LaNiP(11-24) surface (space group P63/mmc), treated as non-magnetic
functional: r2SCAN
E_surf: 1.24 J/m^2

BaPb3Dy2Ta2O12 (space group R3)
functional: r2SCAN
remark: 4f moments left out
total magnetic moment per atom: 0.00 μB per atom

aluminum nitride (space group F-43m)
functional: a fit to the RPA's screening (on r2SCAN's bands)
inverse screening length μ: 1.38 Å⁻¹

TlTiS2 (space group P63/mmc)
functional: r2SCAN
transport spin polarisation Pt (negative for minority spin): 0.00 %
ħω_p (minimum over directions): 1.61 eV
intraband plasma frequency maximised over crystal directions: 4.98 eV
product of bulk resistivity and electron mean free path: 16.3 10⁻¹⁶ Ω m²
resistivity times electron mean free path along the axis where the product is smallest: 11.6 10⁻¹⁶ Ω m²
ρλ along the worst axis: 79.9 10⁻¹⁶ Ω m²

iron(III) niobate (space group P21/c)
functional: r2SCAN+U
cell volume per atom: 11.2 Å3/atom
measured: FeNbO4 (P2/c): volume 10.82 Å³/atom (diffraction)

Sb4O4BrF3(1 0 0) surface (space group P21/m)
functional: r2SCAN+rVV10
E_surf: 0.31 J/m^2

K8Al2O7 (space group Pa-3)
functional: HSE06
calculated min. direct gap: 3.38 eV

Ba2SbF7 (space group P21/c), gap: G0W0
functional: G0W0@r2SCAN
calculated lowest direct QP bandgap (G0W0, before subtracting the exciton binding energy): 7.46 eV

Hg2In4Sn3(1 1 8) surface (space group I4/mmm)
functional: r2SCAN
work function φ: 4.09 eV

TaMn11Ga3Sn (space group Pm-3m)
functional: r2SCAN
cell volume per atom: 15.2 Å3/atom

MoBO3 (space group R-3c), temperature: 300
functional: Boltzmann equation in the hybrid HSE06
remark: without scattering by spins
κl,avg (HSE06, T = 300 K): 36.1 W/(m K)
smallest eigenvalue of κ_lat (HSE06, phonon BTE, T = 300 K): 33.35 W/(m K)
anisotropy factor κ_lat(max)/κ_lat(min) at room temperature from the BTE with the HSE06 hybrid functional: 1.12

Si4BC4P (space group R3m)
functional: r2SCAN+rVV10
E_form: -0.30 eV per atom

Ba3Ga3N5 (space group P-1)
functional: HSE06
total magnetic moment per atom: 0.00 μB per atom

aluminum arsenate (space group Cmmm), temperature: 300, grain: 20
functional: r2SCAN
maximum directional lattice thermal conductivity at room temperature from the Boltzmann transport equation with r2SCAN: 68.40 W/(m K)
average lattice thermal conductivity κL at room temperature without isotope scattering (Boltzmann transport equation, r2SCAN): 49.67 W/(m K)
4ph scattering rate Γ_4ph normalised by the total rate for heat-carrying modes at room temperature (BTE with r2SCAN force constants): 3.0 %
cutoff MFP giving half of the total lattice thermal conductivity at room temperature by the BTE with the r2SCAN meta-GGA: 67.4 nm
lattice thermal conductivity along the a axis at room temperature from the Boltzmann transport equation with r2SCAN: 53.29 W/(m K)
r2SCAN lattice thermal conductivity κL in the b direction at room temperature from the phonon Boltzmann equation: 27.02 W/(m K)

Sr2Pt7AlAs3 (space group I-4m2)
functional: r2SCAN
density: 12.32 g cm⁻³
formation energy with respect to competing phases: 27 meV atom⁻¹
atomization energy per atom: 5.12 eV per atom
N(EF): 0.33 per eV per atom

BaTlBi (space group P3m1), temperature: 300, bands: hse06, carriers: holes, doping: 19
functional: phonons at Γ and the response to a field (r2SCAN+rVV10)
relative permittivity εr (static, AMSET input): 27.0
effective polar-optical-phonon (POP) energy: 12 meV

AgSn2As3 (space group Cc), gap: HSE06
functional: an index that was given by hand
remark: with an index that was given by hand
mask-induced best-focus difference between two pitches: 6.8 nm
layer thickness d (OD = 3, λ = 193 nm): 49 nm
dense L/S contrast of the mask: 94.1 %
thin-film refractive index (n) at λ = 193 nm: 1.75
imaginary refractive index k of the film at 193 nm: 2.19

lead chloride iodide (space group Pnma), carriers: electrons
functional: HSE06 with spin-orbit coupling where it matters, at 300 K
electron density-of-states effective mass (HSE06): 3.23 mₑ

Ga3OCl5 (space group P-1), (110) surface
functional: r2SCAN+rVV10
E_surf: 0.13 J/m^2

ordered TiSe0.5S1.5(0001) surface (space group P-3m1)
functional: r2SCAN
work function φ: 5.83 eV

Mg3Zn(O2)4 (space group R-3)
functional: HSE06
calculated min. direct gap: 5.67 eV

In5Se2S4 (space group R-3m)
functional: r2SCAN+rVV10, for the best-conducting or the mean polarisation
remark: above a zero of ε1 at 0.94 eV that is too damped to count
energy of the lowest-lying plasmon mode for the most conducting or the mean polarization: 15.45 eV

lithium beryllium silicate(0 1 0) surface (space group Pc)
functional: r2SCAN
IP: 6.60 eV

Ba8Fe7GaSi4O28(1 -1 0) surface (space group P1)
functional: r2SCAN+U
E_surf: 0.83 J/m^2

Ca3Lu2Si3O12 (space group Ia-3d)
functional: r2SCAN
density: 5.14 g cm⁻³
formation energy with respect to competing phases: -14 meV atom⁻¹
atomization energy per atom: 6.60 eV per atom

Zn2Pt3O8 (space group C2/m), temperature: 300
functional: Boltzmann equation in r2SCAN
worst-direction phonon thermal conductivity kph at room temperature (Boltzmann transport, r2SCAN): 8.72 W/(m K)
mean phonon Γ/ω at room temperature (r2SCAN BTE): 0.76 %
off-diagonal fraction κOD/κL at room temperature (BTE, r2SCAN): 0.53 %

manganese metavanadate (space group P42/mnm)
functional: r2SCAN+U, with HSE06's ε∞
ε(0): 180.7

Ti3GaC2 MAX phase(0001) surface
functional: r2SCAN
E_surf: 2.24 J/m^2

Gd3GaO6 (space group Cmc21)
functional: r2SCAN
cell volume per atom: 13.9 Å3/atom
measured: volume 13.89 Å³/atom (diffraction)

ordered W0.5Mo1.5O3 (space group R3), temperature: 300
functional: Boltzmann equation in r2SCAN+U
average phonon linewidth-to-frequency ratio at room temperature from the Boltzmann transport equation with r2SCAN+U: 1.00 %
wave-like tunneling fraction of the lattice thermal conductivity at room temperature from the Boltzmann transport equation with r2SCAN+U: 1.10 %

SrLaZnTl (space group F-43m)
functional: r2SCAN
shear modulus: 24 GPa
tensile modulus: 60 GPa

NbReSe4 (space group Pmma), temperature: 300
functional: r2SCAN+rVV10
lattice thermal conductivity along the c axis at room temperature (BTE, r2SCAN): 34.01 W/(m K)